Within DFT (r2SCAN), zinc-blende AlAs [F-43m] is found to have a lattice constant a of 5.683 Å, a density of 3.687 g/cm³, a mean distance to the nearest neighbour of 2.461 Å and a mean distance from As to its 4 nearest neighbours of 2.461 Å. In the lab, it shows a = 5.63 Å (cubic) and a density of 3.76 g/cm³ (zincblende, calculated from lattice parameter). C14 YOs2 [P63/mmc] was studied in DFT (r2SCAN), where its lattice constant a equals 5.267 Å and its lattice constant c equals 8.930 Å. In experiments on it, a = 5.307, c = 8.79 Å (hexagonal Laves C14, MgZn2-type, 300 K, powder XRD). Within DFT (PBEsol), monoclinic GaAlO3 is found to have a lattice constant a of 12.11 Å, a lattice constant b of 3.000 Å, a lattice constant c of 5.718 Å, a density of 4.759 g/cm³, a mean distance to the nearest neighbour of 1.808 Å and a β of the conventional cell of 103.5 °. Within DFT (PBE), an I_Te center in B3 magnesium telluride (1 out of 16) is found to have a lattice constant a of 6.555 Å, a mean distance from the doped site to its 4 nearest neighbours of 3.049 Å and a change in volume per atom of 2.195 %. Within DFT (r2SCAN), a K_Na center (site 1 of 2) in H6 Na2 O10 S1 Se1 [P1] (1 out of 4) is found to have a lattice constant a of 5.660 Å, a lattice constant b of 5.656 Å, a lattice constant c of 8.185 Å, a mean distance from the doped site to its 6 nearest neighbours of 2.663 Å and a change in volume per atom of 5.608 %. Nb substituting for W (site 2 of 2) in WMoSi4 [P2] (1 in 6) was studied in DFT (PBEsol), where its lattice constant a equals 4.599 Å, its lattice constant b equals 6.562 Å, its lattice constant c equals 7.968 Å, its mean distance from the doped site to its 10 nearest neighbours equals 2.628 Å and its change in volume per atom equals 0.570 %. fluorite-type cobalt disilicide [Fm-3m] was studied in DFT (PBE), where its lattice constant a equals 5.372 Å. Experimentally, it has a = 5.356 Å (CaF2 structure, 298 K). Within DFT (PBEsol), an Al_Sn center (site 2 of 2) in Cd1 Mg1 O6 Sn2 [R3] (12.5% Al doping) is found to have a lattice constant a of 5.352 Å, a lattice constant c of 14.37 Å, a mean distance from the doped site to its 6 nearest neighbours of 1.956 Å and a change in volume per atom of -2.089 %. Co1 Ni1 Si2 Ti2 [Pmn21] was studied in DFT (PBE), where its lattice constant a equals 3.669 Å, its lattice constant b equals 6.151 Å, its lattice constant c equals 6.974 Å, its density equals 5.687 g/cm³, its mean distance to the nearest neighbour equals 2.391 Å and its shortest distance between two atoms equals 2.289 Å. Mo1 W3 [P21/m] was studied in DFT (PBEsol), where its lattice constant a equals 5.225 Å, its lattice constant b equals 4.450 Å, its lattice constant c equals 5.462 Å, its density equals 17.20 g/cm³, its mean distance to the nearest neighbour equals 2.725 Å and its β of the conventional cell equals 100.0 °. Within DFT (PBE), Ba substituting for K in KBr [R-3m] (under -2.4% of biaxial strain in the (111) plane, 25% Ba) is found to have a lattice constant a of 4.611 Å, a lattice constant c of 12.37 Å and a mean distance from the doped site to its 6 nearest neighbours of 3.367 Å. Within DFT (PBEsol), silicon-I is found to have a lattice constant a of 5.434 Å, a density of 2.326 g/cm³, a mean distance to the nearest neighbour of 2.353 Å and a mean distance from Si to its 4 nearest neighbours of 2.353 Å. In experiments on it, a = 5.43 Å (298 K) and the density is 2.35 g/cm³ (Li-drifted detector material). Within DFT (PBEsol), Hf2S [P63/mmc] is found to have a lattice constant a of 3.347 Å, a lattice constant c of 11.69 Å, a density of 11.39 g/cm³, a mean distance to the nearest neighbour of 2.599 Å and a shortest distance between two atoms of 2.599 Å. Measurements on it find a = 3.377, c = 11.851 Å (powder, X-ray diffraction) and a density of 11 g/cm³ (x-ray). Within DFT (PBE), thortveitite-type cadmium pyrovanadate is found to have a lattice constant a of 7.162 Å, a lattice constant b of 9.192 Å, a lattice constant c of 5.056 Å, a density of 4.506 g/cm³, a mean distance to the nearest neighbour of 1.819 Å and a β of the conventional cell of 103.7 °. When Cd2V2O7 (C2/m) is measured, a = 7.079, c = 4.976 Å (powder X-ray diffraction, on the paper's own axes). A Pb_Al center in ScAlO3 (scandium aluminate) [R3c] (25% Pb doping) was studied in DFT (PBEsol), where its lattice constant a equals 5.198 Å, its lattice constant c equals 13.92 Å, its mean distance from the doped site to its 6 nearest neighbours equals 2.318 Å and its change in volume per atom equals 10.74 %. ZrTiC2 [P4/mmm] was studied in DFT (PBE), where its lattice constant a equals 3.215 Å, its lattice constant c equals 4.526 Å, its density equals 5.791 g/cm³, its mean distance to the nearest neighbour equals 2.263 Å and its shortest distance between two atoms equals 2.263 Å. Within DFT (PBE), O9 Pb3 Sn1 Ti2 [Cmm2] is found to have a lattice constant a of 5.476 Å, a lattice constant b of 16.43 Å and a lattice constant c of 4.859 Å. Within DFT (r2SCAN), a Pb_Al center (site 2 of 3) in Al3 Ga3 N5 P1 [P3m1] (1 out of 9) is found to have a lattice constant a of 3.278 Å, a lattice constant c of 16.41 Å, a mean distance from the doped site to its 4 nearest neighbours of 2.449 Å and a change in volume per atom of 3.949 %. Within DFT (r2SCAN), Sn substituting for Nb (site 1 of 5) in TaNb5N6 [Cm] (1 in 15) is found to have a lattice constant a of 12.39 Å, a lattice constant b of 2.976 Å, a lattice constant c of 7.640 Å, a mean distance from the doped site to its 6 nearest neighbours of 2.370 Å and a change in volume per atom of 1.538 %. Within DFT (PBEsol), Zr4CN [Cmmm] is found to have a lattice constant a of 7.637 Å, a lattice constant b of 7.661 Å, a lattice constant c of 3.323 Å, a density of 6.678 g/cm³, a mean distance to the nearest neighbour of 2.266 Å and a shortest distance between two atoms of 2.261 Å. Within DFT (PBE), MgCdZn2O4 [Pm] is found to have a lattice constant a of 5.442 Å, a lattice constant b of 3.361 Å, a lattice constant c of 5.867 Å and a β of the conventional cell of 90.51 °. Se4 Sn1 Zr1 [C2/m] was studied in PBE+D3(BJ), where its lattice constant a equals 13.59 Å, its lattice constant b equals 3.770 Å, its lattice constant c equals 6.695 Å, its density equals 5.772 g/cm³, its mean distance to the nearest neighbour equals 2.701 Å and its β of the conventional cell equals 118.1 °. Bi substituting for As (site 1 of 2) in Ga3PAs2 [P3m1] (under +0.5% of biaxial strain in the (0001) plane ({111} on the underlying cubic axes), 5.56% Bi) was studied in DFT (PBE), where its lattice constant a equals 4.025 Å, its lattice constant c equals 9.845 Å, its mean distance from the doped site to its 4 nearest neighbours equals 2.658 Å and its change in volume per atom equals 0.564 %. Within DFT (PBE), a Te_Bi center in Al5 Bi1 Sb4 [I-4m2] (1 out of 5) is found to have a lattice constant a of 4.434 Å, a lattice constant c of 31.44 Å, a mean distance from the doped site to its 4 nearest neighbours of 2.791 Å and a change in volume per atom of 0.585 %. Within DFT (PBEsol), a Cs_K center in B3 H3 K1 [Fm-3m] (1 out of 8) is found to have a lattice constant a of 8.815 Å, a mean distance from the doped site to its 24 nearest neighbours of 3.279 Å and a change in volume per atom of 3.909 %. Within DFT (PBEsol), Pb substituting for Co in Ca2Co2O5 [Pbam] (1 in 8) is found to have a lattice constant a of 5.379 Å, a lattice constant b of 10.28 Å, a lattice constant c of 3.668 Å, a mean distance from the doped site to its 5 nearest neighbours of 2.185 Å and a change in volume per atom of 4.573 %. Bi substituting for Ti in cubic SrTiO3 [Pm-3m] (12.5% Bi) was studied in DFT (PBE), where its lattice constant a equals 3.996 Å, its mean distance from the doped site to its 6 nearest neighbours equals 2.128 Å and its change in volume per atom equals 4.517 %. SrGa2Se4 (strontium selenogallate) [Cccm] was studied in DFT (r2SCAN), where its lattice constant a equals 6.293 Å, its lattice constant b equals 10.99 Å and its lattice constant c equals 11.04 Å. Within DFT (PBEsol), half-Heusler TiNiSi is found to have a lattice constant a of 5.521 Å, a density of 5.316 g/cm³, a mean distance to the nearest neighbour of 2.390 Å and a shortest distance between two atoms of 2.390 Å. Pt substituting for Ru in Ru2Cl3Br3 [Amm2] (1 in 8) was studied in rVV10, where its lattice constant a equals 5.882 Å, its lattice constant b equals 10.84 Å, its lattice constant c equals 6.255 Å, its mean distance from the doped site to its 6 nearest neighbours equals 2.490 Å and its change in volume per atom equals 1.264 %. Within PBE+D3(BJ), 1T-platinum diselenide is found to have a lattice constant a of 3.772 Å and a lattice constant c of 4.818 Å. Experiment gives it a = 3.72, c = 5.06 Å (CdI2 type (C6)). A sheet of BN (boron nitride) was studied in DFT (PBE), where its lattice constant a equals 2.512 Å, its mean distance to the nearest neighbour equals 1.451 Å, its height between the outermost atoms equals 0.000 Å and its mean distance from N to its 3 nearest neighbours equals 1.451 Å.